First-principles data

According to HSE06, orthorhombic Cd3 Ga5 Mg1 (Fmm2) (sheared by +1.2% between the [100] and [001] axes) has a density of states N(E) averaged over approximately EF ± 0.2 eV of 0.326 states/eV per atom, a strain energy Es of 0.059 meV/atom and a shear stress component of 0.118 GPa.

According to PET-OMat-S+D3(BJ) (machine-learned potential), rhombohedral Bi1 In1 Se3 (R3m) has an E_form of -0.45 eV/atom.

According to r2SCAN, orthorhombic Ir1 Mg1 Sn2 (Cmcm) has a cell length a of 4.089 Å, a lattice constant b of 9.839 Å, a lattice constant c of 8.118 Å, a calculated density of 9.231 g/cm3, a mean nearest-neighbour distance of 2.750 Å and a minimum first-shell distance around Ir of 2.731 Å.

According to SevenNet-0 (machine-learned potential), rhombohedral Al5 Bi1 P2 Sb2 (R3m) has a G_VRH of 21.02 GPa, an E_VRH of 55.87 GPa, a stiffness matrix element C11 of 83.00 GPa, a stiffness matrix element C12 of 38.49 GPa, a stiffness matrix element C13 of 37.77 GPa and a stiffness matrix element C33 of 97.63 GPa.

According to PBEsol, monoclinic Ag2 Cu1 S2 (P2₁/c) has a volume per atom of 17.3 Å3/atom.

According to PBEsol, orthorhombic Al1 Cd5 Ir6 (Immm) has a bulk modulus B of 190 GPa.

According to LDA, monoclinic C₆H₂F₄ (tetrafluorobenzene) (P2₁/c) has a volume per atom of 10.0 Å3/atom. In experiments on it, the volume is 11.81 Å³/atom (173 K, diffraction).

At the HSE06 level, an atomically thin sheet of As2 S1 Sb2 Te5 shows a calculated electronic band gap of 0.75 eV.

At the GW (G₀W₀@LDA) level, trigonal Cd2 S2 Se1 Zn1 (P3m1) (under 1.5 GPa) shows a calculated smallest direct gap of 1.165 eV.

At the r2SCAN level, trigonal Al2 As3 Ga2 P1 (P3m1) shows an electron effective mass of 0.33 mₑ.

According to rev-vdW-DF2, monoclinic Mo2 Se5 Te3 V1 W1 (Pm) (under 6 GPa) has a volume per atom of 20.1 Å3/atom.

At the rMS-RPBEl level, cubic Nb7 Ru1 (Im3̄m) shows a calculated electronic band gap of 0.00 eV.